Formula	Space group	Case	Functional	Remark	Result	experiment
LuSc₅Ta₂O₁₄	C2	-	GGA-PBEsol	doubtful	effective mass of electrons 1.89 m_e	-
RbReN₂F₂	C2/c	-	HSE06@PBE	-	computed energy gap 2.1 eV	-
W₂MoS₃Se₃	Cm	sheet, 1 layer	DFT-LDA	doubtful	electron affinity 4.2 eV	-
AlPO4	I-4	-	DFT-LDA	-	effective mass of electrons 0.60 m_e	-
Cd3SSe2	Cm	neutral Cd vacancy (site 4 of 6), 36-atom cell, from the pure elements	MACE-MPA-0 (machine-learned potential)	-	formation enthalpy 2.2 eV	-
Na₂ClBr (112̄0) surface	R3̄m	11.9 Å film	DFT-LDA	-	VBM depth below vacuum 6.2 eV	-
zinc-blende SnC (110) surface	-	5.3 Å film, hydrogen-capped	DFT-LDA	-	computed energy gap 2.3 eV	-
Pb₃Sn₃S₃TeSe₂	Cm	-	GGA-PBEsol	-	volume per atom 27 Å³/atom	-
TaWSe₄	Pmmn	sheet, 1 layer	GGA-PBEsol	-	E_vac − EF 5.3 eV	-
GeSi₂	P1̄	As substitutional on Ge (next to 1 Ge and 3 Si), 1 in 8	r²SCAN	-	a-axis length 3.902 angstrom; b lattice parameter 6.748 angstrom; cell length c 10.26 angstrom; avg. dopant–NN distance (4 neighbors) 2.449 angstrom; relative change in mean atomic volume -0.232 %	-
zinc-blende HgSe (110) surface	-	8.8 Å film	r²SCAN+D3(BJ)	-	VBM depth below vacuum 5.5 eV	HgSe (F-43m): ionisation energy 5.8 eV (photoelectric threshold)
CoSBr	Pmmn	sheet, 2 layers	WC	-	computed energy gap 0.0 eV	-
Ga5P3As2	R3m	-	GGA-PBEsol	-	speed of sound (shear waves, polycrystal) 3.248 km s⁻¹; elastic Debye temperature θD 388.2 K	-
TiVO₄	P4̄2₁m	-	GGA-PBE	-	volume per atom 10 Å³/atom	-
B2 TaW	-	-	GGA-PBE	-	D(E) averaged from about 0.4 eV below to about 0.4 eV above EF 0.720 states/eV per atom; G_Hill 74.74 GPa; E_VRH 203.7 GPa; enthalpy of mixing ΔH_mix with respect to pure Im3̄m tantalum and Im3̄m tungsten -93.20 meV per atom; Poisson's ratio (Hill) 0.363; longitudinal acoustic velocity (polycrystalline average) 4.419 km s⁻¹	-
delta-HfN (001) surface	-	9.1 Å film	WC+SOC	-	D(E) averaged from about 0.2 eV below to about 0.2 eV above EF 0.417 states/eV per atom	-
Mg2CdZnO4	Cm	-	WC	doubtful: it includes the strain energy of another functional's geometry	formation energy from the elements -2.0 eV per atom	-
MoSTe	P3̄m1	sheet, 2 layers	HSE	-	electron affinity 4.9 eV	-
Si₇C	P4̄m2	neutral Si vacancy defect (site 3 of 4), 32-atom cell	GFN1-xTB (tight binding)	-	D(E) averaged from about 0.4 eV below to about 0.4 eV above EF 0.273 states/eV per atom	-
Ga₂TeSe	R3m	sheet, 2 layers	r²SCAN+D3(BJ)	-	computed min. direct gap 1.329 eV	GaTe0.5Se0.5 (alloy, monoclinic, C2/m): band gap 1.8 eV (nanostructure, photoluminescence)
TaMoS4	P-3m1	P substituting for S (site 1 of 4), 1 in 24	PBE+D3(BJ)	-	substitution energy E_sub 2.2 eV	-
Co₂NiSi₆	P3̄m1	Zn substitutional on Si (next to 4 Co), 1 in 24	GGA-PBE	-	a-axis length 3.800 angstrom; cell length c 9.380 angstrom; avg. dopant–NN distance (4 neighbors) 2.431 angstrom; relative change in mean atomic volume 0.813 %	-
Sn₃Ge (112̄0) surface	P3m1	9.1 Å film, hydrogen-capped	r²SCAN	-	computed energy gap 1.0 eV	-
TaS₂	R3̄m	sheet, 4 layers	vdW-DF-cx	-	energy of cleavage 0.5 J/m2	-